Computed values

tetragonal Ru₂LiB₂ (space group No. 127) by AM05 -> cell volume per atom 9.4 Å³ per atom
tetragonal PbSnBe₂Sb₄ (space group No. 82) by HSEsol -> cell volume per atom 27.7 Å³ per atom
InGa5BAs7 (space group R3m), -1.5% uniaxial strain along [0001] by r²SCAN -> cell volume per atom 22.1 Å³ per atom
monoclinic SnPbSSe (space group No. 10) by LDA -> cell volume per atom 25.1 Å³ per atom
trigonal Mo₃S₅Te (space group No. 156) by r2SCAN+rVV10 -> cell volume per atom 19.0 Å³ per atom
cubic Al₂CoFe (space group No. 225) by GGA-PBEsol -> cell volume per atom 11.3 Å³ per atom
tetragonal ordered Sc₀.₅Al₀.₅N (space group No. 115), -1% isotropic strain within the (110) plane by PET-MAD-S 1.6+D3(BJ) (machine-learned potential) -> cell volume per atom 12.2 Å³ per atom
rhombohedral Sn₄PbS₅ (space group No. 166) by r2SCAN+SOC -> cell volume per atom 24.9 Å³ per atom
BeAu2Br4 (space group I-42m) by HSE -> cell volume per atom 29.3 Å³ per atom
ZnSe by GGA-PBEsol -> cell volume per atom 22.4 Å³ per atom [observed: volume = 22.55 Å³/atom (diffraction)]
monoclinic Al₂InNSb₂ (space group No. 8) by HSE -> cell volume per atom 22.8 Å³ per atom
tetragonal InCuPd₂ (space group No. 123) by r²SCAN -> cell volume per atom 15.2 Å³ per atom
Fe3Ge (space group Fm-3m), +2.4% uniaxial strain along [111] by r2SCAN+rVV10 -> cell volume per atom 11.9 Å³ per atom [observed: unstrained Fe3Ge (P63/mmc): volume = 12.21 Å³/atom (diffraction)]
Zn3Pb2SiP6 (space group C2) by r²SCAN -> cell volume per atom 22.1 Å³ per atom
tetragonal Zn₄O₃S (space group No. 121), under 8 GPa pressure by CHGNet 0.3.0 (machine-learned potential) -> cell volume per atom 13.3 Å³ per atom
rhombohedral SnMg₄Se₂Te₃ (space group No. 160) by r2SCAN+rVV10 -> cell volume per atom 24.9 Å³ per atom
orthorhombic VGaO₄ (space group No. 63) by r2SCAN+D3(BJ)-ATM -> cell volume per atom 11.4 Å³ per atom
NaPdPS4 (space group I4/mcm) by SCAN+rVV10 -> cell volume per atom 22.7 Å³ per atom [observed: volume = 23.33 Å³/atom (diffraction)]
Cu3Au-type Cu₃Pd, under 1.5 GPa pressure by GGA-PBEsol -> cell volume per atom 12.2 Å³ per atom [observed: Cu3Pd (Pm-3m) at ambient pressure: volume = 12.56 Å³/atom (diffraction)]
tetragonal Al₂GaHf (space group No. 139) by PET-OMat-S (machine-learned potential) -> cell volume per atom 17.3 Å³ per atom
TaNb2Sb3 (space group Imm2), at 6 GPa by MACE-MPA-0 (machine-learned potential) -> cell volume per atom 20.7 Å³ per atom
orthorhombic TaNa₃S₂Se₂ (space group No. 42) by GGA-PBEsol -> cell volume per atom 23.9 Å³ per atom
orthorhombic PtGe₂ (space group No. 58) by r²SCAN -> cell volume per atom 17.7 Å³ per atom [observed: volume = 17.39 Å³/atom (diffraction)]
MgAg2Al2 (space group C2/m), at 3 GPa by LDA -> cell volume per atom 16.2 Å³ per atom
rhombohedral CuLuSe₂ (space group No. 166) by optPBE-vdW -> cell volume per atom 28.3 Å³ per atom
Ti6ZnTe2 (space group P-62m) by r²SCAN -> cell volume per atom 17.9 Å³ per atom
A15 V3Ge (space group Pm-3n), -1.2% uniaxial strain along [110] by r2SCAN+rVV10 -> cell volume per atom 13.1 Å³ per atom [observed: unstrained V3Ge (Pm-3n): volume = 13.69 Å³/atom (diffraction)]
tetragonal In₂AgAsSe₂ (space group No. 119) by GGA-PBEsol -> cell volume per atom 27.6 Å³ per atom
orthorhombic SnMn₂S₄ (space group No. 65) by GGA-PBEsol -> cell volume per atom 18.8 Å³ per atom
orthorhombic HfInPd₂ (space group No. 65) by HSE -> cell volume per atom 18.2 Å³ per atom
triclinic Bi₂Sb₄O₈S (space group No. 2) by BEEF-vdW -> cell volume per atom 21.1 Å³ per atom
tetragonal NbTiO₄ (space group No. 119) by HSE -> cell volume per atom 12.4 Å³ per atom